First-principles data

[HISS] Al₂Ga₃CuO₈ (Imm2) (remark: doubtful): computed widest DOS gap near the Fermi level EF = 2.301 eV
[HISS] Rb2HgO2 (I4/mmm), Se substituting for O, 1 in 18: computed widest DOS gap near the Fermi level EF = 4.189 eV, computed occupied-unoccupied gap = 4.189 eV
[r²SCANh] AgC₄NH₃I (P-1), neutral vacant C site (site 4 of 4), 60-atom host supercell: computed widest DOS gap near the Fermi level EF = 1.909 eV, computed occupied-unoccupied gap = 1.909 eV; vs observed: undoped AgC4NH3I (P-1): optical gap 2.92 eV (powder, diffuse reflectance)
[HSE06] In₂ScYN₄ (P2/m), substitutional Ti on the Sc site, 1/4 substitution: computed widest DOS gap near the Fermi level EF = 1.378 eV, computed occupied-unoccupied gap = 1.138 eV, net spin magnetization integrated over the cell = 1 μ_B, largest local spin magnetic moment μ_spin = 0.708 μ_B
[HISS] Sn₃ZrSSe₇ (P1): computed widest DOS gap near the Fermi level EF = 0.382 eV, computed occupied-unoccupied gap = 0.382 eV
[HSE06] InBa₃Se₄Br (Fmmm), substitutional I on the Br site, 1/4 substitution: computed widest DOS gap near the Fermi level EF = 3.128 eV, computed occupied-unoccupied gap = 3.128 eV
[AM05] WIn₆O₁₂ (R-3): computed widest DOS gap near the Fermi level EF = 1.982 eV, computed occupied-unoccupied gap = 1.982 eV
[DD-r²SCANH] InAl3N4 (Amm2), neutral Al-on-In antisite, 32-atom cell: computed widest DOS gap near the Fermi level EF = 4.218 eV, computed occupied-unoccupied gap = 4.218 eV
[r²SCAN+D3(BJ)-ATM] ordered Mg₀.₇₅Hg₀.₂₅Se (Pmn2₁), substitutional Zn on the Hg site, 1/4 substitution: computed widest DOS gap near the Fermi level EF = 2.295 eV, computed occupied-unoccupied gap = 2.295 eV
[optPBE-vdW] AlBrI₂ (Cm), neutral Al self-interstitial, 36-atom host supercell: computed widest DOS gap near the Fermi level EF = 1.328 eV, computed occupied-unoccupied gap = 0.185 eV
[HSE06] PtScLiGe (F-43m), substitutional Si on the Ge site, 1/8 substitution: computed widest DOS gap near the Fermi level EF = 1.376 eV, computed occupied-unoccupied gap = 1.376 eV
[PBE0-1/3] AlGa₂As₃ (R3), substitutional In on the Al site (site 2 of 2), 1/4 substitution: computed widest DOS gap near the Fermi level EF = 2.617 eV, computed occupied-unoccupied gap = 2.617 eV
[evGW@r²SCAN] ordered Mg₀.₂₅Cd₀.₇₅Se₀.₂₅Te₀.₇₅ (R3m): computed widest DOS gap near the Fermi level EF = 1.882 eV, computed occupied-unoccupied gap = 1.882 eV
[HSE06] Au₃ScO₆ (P-1), substitutional P on the O site (site 2 of 3), 8.33% P-doped (remark: doubtful: a hybrid seldom loses a moment, so this one has probably kept a false state from its start): computed widest DOS gap near the Fermi level EF = 1.119 eV, computed occupied-unoccupied gap = 0.000 eV, net spin magnetization integrated over the cell = 0.000 μ_B, largest local spin magnetic moment μ_spin = 0.000 μ_B
[HSE06] CrCuO₂ (Cmcm), neutral vacant Cu site, 32-atom host supercell: computed widest DOS gap near the Fermi level EF = 2.542 eV, computed occupied-unoccupied gap = 0.000 eV, net spin magnetization integrated over the cell = 1 μ_B, largest local spin magnetic moment μ_spin = 2.844 μ_B; vs observed: undoped CrCuO2 (R-3m): band gap 3.2 eV
[r2SCAN] ordered Mg₀.₅Cd₀.₅Se (P-4m2): computed widest DOS gap near the Fermi level EF = 2.048 eV, computed occupied-unoccupied gap = 2.048 eV
[HSE06] alpha-TeO₂, substitutional Hf on the Te site, 1/8 substitution: computed widest DOS gap near the Fermi level EF = 3.898 eV, computed occupied-unoccupied gap = 3.898 eV; vs observed: TeO2 (P41212): optical gap 3.69 eV (from a Tauc plot for an indirect gap, at room temperature, by diffuse reflectance, on a powder)
[HSE06] InTl₂YBr₆ (R3), substitutional Hg on the In site, 1/4 substitution (remark: doubtful: a missing or small moment may come from starting with too little spin, or none): computed widest DOS gap near the Fermi level EF = 2.729 eV, computed occupied-unoccupied gap = 0.000 eV
[HSE06+SOC] cubic MgO₂: computed widest DOS gap near the Fermi level EF = 6.347 eV, computed occupied-unoccupied gap = 6.347 eV; vs observed: MgO2 (Pa-3): optical gap 4.41 eV (nanostructure, UV-Vis absorption)
[HSE06] NbRbCl₆ (R-3m): computed widest DOS gap near the Fermi level EF = 3.058 eV, computed occupied-unoccupied gap = 3.058 eV
[HSE06] MgCN₂ (P6₃/mmc), substitutional In on the Mg site, 1/18 substitution: computed widest DOS gap near the Fermi level EF = 3.333 eV, computed occupied-unoccupied gap = 0.000 eV
[GW (G0W0 from r²SCAN)] Rb2ZrCl4Br2 (I4/m), Hf substituting for Zr, 1 in 4: computed widest DOS gap near the Fermi level EF = 5.878 eV, computed occupied-unoccupied gap = 5.878 eV; vs observed: undoped Rb2ZrCl4Br2 (alloy, Fm-3m): optical gap 3.78 eV (optical band gap)
[HSE06] IrNaK₂Cl₆ (I4/m), substitutional F on the Cl site (2-fold site), 1/18 substitution: computed widest DOS gap near the Fermi level EF = 3.203 eV, computed occupied-unoccupied gap = 3.203 eV
[HSE06] BeZnTe2 (Pmn21), I substituting for Te (next to 3 Be and 1 Zn), 1 in 16: computed widest DOS gap near the Fermi level EF = 2.443 eV, computed occupied-unoccupied gap = 0.000 eV